First-principles data

Within r2SCAN+rVV10 with independent particles and G0W0's gap, at long wavelengths, KReP2 (P63/mmc) is found to have a zero-frequency birefringence at the independent-particle level of 0.930 and an index of refraction n(λ → ∞) at the independent-particle level of 3.57.

Within r2SCAN+D4 with independent particles and r2SCAN+D4's gap, where absorption reaches 1 per μm, FeOCl-type zirconium nitride iodide is found to have an absorption onset (α = 1 μm⁻¹) of 1.91 eV.

Within r²SCAN, CaPtAl (Cmcm) is found to have an atomic volume of 20.3 A^3/atom. Measurements on CaPtAl (Pnma) find a volume of 19.82 Å³/atom (293 K, diffraction).

hexagonal CsHgSb (P6_3/mmc) was studied in GGA-PBEsol, where its atomic volume equals 39.2 A^3/atom.

orthorhombic LiZn3 (Cmcm) was studied in r²SCAN, where its ΔH_f equals -0.13 eV atom⁻¹.

orthorhombic Ti2AlB2 (Cmmm) was studied in GGA-PBEsol, where its PBEsol temperature derivative of pressure at constant volume and 300 K equals 3.77 MPa/K.

Within HSE, β-AgI3O8 is found to have a calculated min. direct gap of 3.69 eV.

Within r2SCAN+rVV10, averaged at 300 K, orthorhombic Cr2Se2IBr (Pmmm) is found to have an avg. m_h* of 0.54 mₑ.